## ordered Sc₀.₇₅In₀.₂₅N (#12)
DFT-PBEsol results
a: 10.55 Å
lattice constant b: 3.201 Å
unit cell dimension c: 5.523 Å
crystallographic density D_x: 5.524 g cm⁻³
average nearest-neighbor distance: 2.217 Å
interaxial angle β in the conventional cell: 99.72 deg

## Al₂CoNi₂Ti (#38)
DFT-r2SCAN results
a: 4.058 Å
lattice constant b: 4.049 Å
unit cell dimension c: 9.007 Å
crystallographic density D_x: 6.242 g cm⁻³
average nearest-neighbor distance: 2.419 Å
minimum atomic pair distance r_min: 2.393 Å

## CoAl7 (P-1), Ni substituting for Co, 1 in 4
DFT-PBEsol results
a: 2.819 Å
lattice constant b: 4.712 Å
unit cell dimension c: 9.103 Å
mean distance between the dopant and its 12 nearest neighbours: 2.706 Å
relative change in volume per atom: 0.292 %

## Zn2SeTe (P3m1), I substituting for Te, 1 in 9
DFT-PBEsol results
a: 4.156 Å
unit cell dimension c: 6.789 Å
mean distance between the dopant and its 4 nearest neighbours: 2.807 Å
relative change in volume per atom: 1.495 %

## BrGe₂P, Se_Br in a sheet, substituted fraction x = 1/8
DFT-PBEsol results
a: 3.715 Å
lattice constant b: 4.412 Å
height difference Δz between the highest and lowest atoms: 8.481 Å
mean distance between the dopant and its 2 nearest neighbours: 2.451 Å
change in the in-plane area per atom: -0.663 %

## SeTi (#62), Sn_Ti, 6.25% Sn doping
DFT-PBEsol results
a: 6.507 Å
lattice constant b: 3.423 Å
unit cell dimension c: 6.212 Å
mean distance between the dopant and its 8 nearest neighbours: 2.831 Å
relative change in volume per atom: 2.736 %

## KPt2S3 (R-3m)
DFT-r2SCAN results
a: 7.091 Å
unit cell dimension c: 19.18 Å
expt.: a = 7.01, c = 19.14 Å (diffraction)

## ordered AlTe₀.₅Se₀.₅ (#186), As_Se, substituted fraction x = 1/8
r2SCAN+D3(BJ) results
a: 3.933 Å
unit cell dimension c: 16.59 Å
mean distance between the dopant and its 3 nearest neighbours: 2.436 Å
relative change in volume per atom: -1.181 %

## ordered In₀.₅Al₀.₅P₀.₅Sb₀.₅ (#25)
DFT-PBE results
a: 4.245 Å
lattice constant b: 4.321 Å
unit cell dimension c: 6.097 Å

## ordered NaCl₀.₅Br₀.₅ (#166)
DFT (LDA) results
a: 3.978 Å
unit cell dimension c: 19.50 Å
crystallographic density D_x: 3.008 g cm⁻³
average nearest-neighbor distance: 2.789 Å
minimum atomic pair distance r_min: 2.763 Å

## As₂Se₃ (#14)
PBE+D3(BJ) results
a: 4.072 Å
lattice constant b: 9.705 Å
unit cell dimension c: 12.82 Å
crystallographic density D_x: 5.330 g cm⁻³
average nearest-neighbor distance: 2.441 Å
interaxial angle β in the conventional cell: 108.0 deg
expt.: a = 4.3, b = 9.94, c = 12.906 Å (X-ray diffraction, on the paper's own axes), density = 4.85 g/cm³ (monoclinic, single crystal, 293 K)

## Co₂Hf (#227), Pt_Co, substituted fraction x = 1/16
DFT-PBEsol results
a: 6.809 Å
mean distance between the dopant and its 6 nearest neighbours: 2.486 Å
relative change in volume per atom: 2.332 %

## rutile SnO2 (P42/mnm), under +3% of biaxial strain in the (001) plane
DFT (LDA) results
a: 4.872 Å
unit cell dimension c: 3.131 Å
expt.: unstrained SnO2 (tetragonal, P42/mnm): a = 4.761, c = 3.201 Å (polycrystal, minority phase in sintered SnTe pellet, powder XRD Rietveld)

## ordered Sc₀.₅Al₀.₅N (#166)
DFT-PBE results
a: 3.057 Å
unit cell dimension c: 14.82 Å

## ordered Sn₀.₅Ge₀.₅Se₀.₅Te₀.₅ (#31), Sb_Te, 12.5% Sb doping
rev-vdW-DF2 results
a: 4.127 Å
lattice constant b: 11.50 Å
unit cell dimension c: 4.684 Å
mean distance between the dopant and its 6 nearest neighbours: 3.149 Å
relative change in volume per atom: -0.627 %

## Al₂Ru (#139)
DFT-PBE results
a: 3.154 Å
unit cell dimension c: 8.475 Å
crystallographic density D_x: 6.106 g cm⁻³
average nearest-neighbor distance: 2.609 Å
minimum atomic pair distance r_min: 2.609 Å
expt.: Al2Ru (Fddd): density = 6.206 g/cm³ (X-ray)

## ScCo6InN2 (P4/mmm)
DFT-PBEsol results
a: 3.784 Å
unit cell dimension c: 7.583 Å

## ε-Cu₃Sn (#59)
DFT-PBEsol results
a: 4.259 Å
lattice constant b: 5.450 Å
unit cell dimension c: 4.775 Å
crystallographic density D_x: 9.271 g cm⁻³
average nearest-neighbor distance: 2.598 Å
minimum atomic pair distance r_min: 2.566 Å
expt.: a = 4.32, b = 5.49, c = 4.74 Å (diffraction, on the paper's own axes), density = 8.9 g/cm³ (orthorhombic Cu3Ti type)

## PtTe₂, Bi_Pt in a sheet, substituted fraction x = 1/12
DFT-PBE results
a: 4.027 Å
height difference Δz between the highest and lowest atoms: 3.125 Å
mean distance between the dopant and its 6 nearest neighbours: 3.052 Å
change in the in-plane area per atom: 0.645 %

## GeSc₂Te₄ (#119), In_Ge, substituted fraction x = 1/5
DFT-PBE results
a: 5.935 Å
unit cell dimension c: 11.82 Å
mean distance between the dopant and its 6 nearest neighbours: 3.066 Å
relative change in volume per atom: 1.265 %

## N₃NbTi₂ (#139), Sn_Nb, substituted fraction x = 1/5
DFT-PBEsol results
a: 3.045 Å
unit cell dimension c: 12.80 Å
mean distance between the dopant and its 6 nearest neighbours: 2.132 Å
relative change in volume per atom: 1.567 %

## LiOs2CuO6 (R32), Ni substituting for Cu, 1 in 4
DFT-PBE results
a: 5.142 Å
unit cell dimension c: 13.53 Å
mean distance between the dopant and its 3 nearest neighbours: 1.999 Å
relative change in volume per atom: -0.509 %

## HfZr2TiO8 (I-4), In substituting for Ti, 1 in 4
DFT-r2SCAN results
a: 5.056 Å
unit cell dimension c: 10.42 Å
mean distance between the dopant and its 4 nearest neighbours: 2.057 Å
relative change in volume per atom: 1.021 %

## As₂CuY (#129), Ga_As (4-fold site), substituted fraction x = 1/16
DFT-PBE results
a: 3.953 Å
unit cell dimension c: 9.732 Å
mean distance between the dopant and its 4 nearest neighbours: 2.477 Å
relative change in volume per atom: 0.310 %

## CdPbSSe (#160)
DFT-PBE results
a: 4.240 Å
unit cell dimension c: 22.85 Å
crystallographic density D_x: 6.030 g cm⁻³
average nearest-neighbor distance: 2.654 Å
minimum atomic pair distance r_min: 2.550 Å

## MnB2 (P6/mmm), Ti substituting for Mn, 1 in 8
DFT-PBEsol results
a: 2.981 Å
unit cell dimension c: 2.944 Å
mean distance between the dopant and its 12 nearest neighbours: 2.284 Å
relative change in volume per atom: 1.602 %

## CuO₂Sn (#99), Al_Cu, substituted fraction x = 1/8
PBE+D3(BJ) results
a: 3.832 Å
unit cell dimension c: 4.257 Å
mean distance between the dopant and its 4 nearest neighbours: 1.839 Å
relative change in volume per atom: 2.172 %

## ordered Zr₀.₅Ti₀.₅Se₂, sheet
DFT-PBE results
a: 3.663 Å
lattice constant b: 6.356 Å
average nearest-neighbor distance: 2.607 Å
height difference Δz between the highest and lowest atoms: 3.202 Å
avg. distance from Se to its 3 NNs: 2.638 Å

## ordered Cd₀.₅Zn₀.₅S (#156)
DFT-PBEsol results
a: 3.937 Å
unit cell dimension c: 6.532 Å
crystallographic density D_x: 4.581 g cm⁻³
average nearest-neighbor distance: 2.373 Å
minimum atomic pair distance r_min: 2.315 Å

## ordered In₀.₂₅Ga₀.₂₅Al₀.₅N (#6)
DFT-PBE results
a: 5.641 Å
lattice constant b: 3.245 Å
unit cell dimension c: 5.659 Å
crystallographic density D_x: 5.007 g cm⁻³
average nearest-neighbor distance: 1.939 Å
interaxial angle β in the conventional cell: 109.5 deg

## ordered MgSn₀.₅Si₀.₅N₂ (#82)
DFT (LDA) results
a: 4.670 Å
unit cell dimension c: 8.758 Å

## As₂Cu₄P₂Ti (#123)
DFT-PBEsol results
a: 3.509 Å
unit cell dimension c: 11.61 Å